DFT results

| Compound | Space group | Case | Theory | Remark | Result | experimental value |
|---|---|---|---|---|---|---|
| LaGe5 | Immm, No. 71 | - | vdW-DF3-opt2 | - | density of states within about 0.4 eV of the Fermi energy 0.425 states/eV per atom | - |
| Mg4Co3RhSi2 | Amm2, No. 38 | - | vdW-DF-cx | doubtful: it includes the strain energy of another functional's geometry | mixing energy relative to Mg2Co2Si and Mg2Rh2Si in the P4/mbm structure 6.671 meV/atom | - |
| ZrRh3B | Pm-3m, No. 221 | Cu dopant on a Rh site (Cu_{Rh}), 1 in 24 | TM | doubtful: it includes the strain energy of another functional's geometry | substitutional energy 2.07 eV | - |
| Zn2Ga4SeS7 | Pm | - | rev-vdW-DF2 | - | volume per atom 20.7 Å3/atom | - |
| Na2HgF4 | C2/m | (001) surface, 15.3 Å film | PBEsol | - | ionization energy 6.55 eV | - |
| CaF2 | P-62m, No. 189 | neutral F vacancy (V_{F}) (4-fold site), 54-atom cell, Ca-rich | r2SCAN+D3(BJ)-ATM | doubtful: it includes the strain energy of another functional's geometry | defect formation enthalpy ΔHf 0.80 eV | - |
| La8SbP3Te4 | R-3m, No. 166 | neutral Sb antisite on the Te site (Sb_{Te}) (site 2 of 2), 32-atom cell, from the pure elements | mBEEF | doubtful: it includes the strain energy of another functional's geometry | defect formation enthalpy ΔHf 0.96 eV | - |
| ScRuNiZn | F-43m | - | SevenNet-0 (machine-learned potential) | - | GH 29.92 GPa; VRH-averaged elastic modulus E 83.29 GPa; C11 158.1 GPa; C12 113.2 GPa; C44 36.29 GPa; Poisson's ratio (Hill) 0.392 | - |
| Pd5Ni7 | C2/m, No. 12 | - | r2SCAN | - | volume per atom 12.6 Å3/atom | - |
| VMo8 (100) surface | I4/mmm, No. 139 | 9.3 Å film | AM05 | - | E_vac − EF 3.54 eV | - |
| Ti6Bi2P | P-62m | (10-10) surface, 6.3 Å film | r2SCAN | - | E_vac − EF 3.92 eV | - |
| NbNiAs | Pnma, No. 62 | - | SG4 | - | density of states within about 0.4 eV of the Fermi energy 0.418 states/eV per atom | - |
| CaRh6As4 | P-6m2, No. 187 | Zn dopant on an As site (Zn_{As}) (9-fold site), 1 in 12 | HSE03 | - | density of states within about 0.4 eV of the Fermi energy 0.382 states/eV per atom | - |
| CaAlSiN3 | P21, No. 4 | neutral He at an interstitial site (He_{i}), 36-atom cell | DD-r2SCANH | - | theoretical largest gap near EF 5.682 eV; theoretical HOMO-LUMO gap 5.682 eV | undoped CaAlSiN3 (alloy, Cmc21): band gap = 5.0 eV |
| Ti4MoC5 | R-3m, No. 166 | Si dopant on a C site (Si_{C}) (site 1 of 3), 1 in 20 | HSE12s | - | density of states within about 0.4 eV of the Fermi energy 0.187 states/eV per atom | - |
| ordered Sr0.5Ca0.5ZrO3 | Pmn21, No. 31 | - | r2SCAN | doubtful | hole conductivity effective mass (directional harmonic mean) 3.743 m₀ | - |
| Mo15Co | Pm-3m, No. 221 | Pb dopant on a Mo site (Pb_{Mo}) (site 4 of 4), 1 in 30 | PBEsol+DMFT | - | largest long-lived d-shell local moment in the paramagnetic state 1.128 μ_B; highest instantaneous on-site magnetic moment of the d electrons 1.762 μ_B | - |
| Ca2NH | R-3m, No. 166 | - | HSE06 | - | theoretical largest gap near EF 2.987 eV; theoretical HOMO-LUMO gap 2.987 eV | - |
| Ca3PtZn3 | P-1, No. 2 | - | r2SCAN | - | density of states within about 0.4 eV of the Fermi energy 0.562 states/eV per atom | - |
| Zr2Ni2Sn | P42/mnm, No. 136 | neutral Ni vacancy (V_{Ni}), 40-atom cell, from the pure elements | r2SCAN | - | defect formation enthalpy ΔHf 1.33 eV | - |
| Si3Ge2Sn | Pm | neutral Sn vacancy (next to 1 Ge and 3 Si), 24-atom cell | r2SCAN | - | average displacement of first-nearest-neighbor atoms away from the defect site -0.744 Å; maximum host-atom displacement Δr_max 2.612 Å | - |
| Sn4PtS5Se5 | Cm, No. 8 | 2D sheet, 2 layers | optB88-vdW | doubtful | ionization energy 6.12 eV | - |
| CaZnW2O8 | I-4 | - | PET-OMat-S (machine-learned potential) | - | volume per atom 12.5 Å3/atom | - |
| Zr3Zn4In2 | C2/m | (001) surface, 14.7 Å film | r2SCAN | - | E_vac − EF 4.15 eV | - |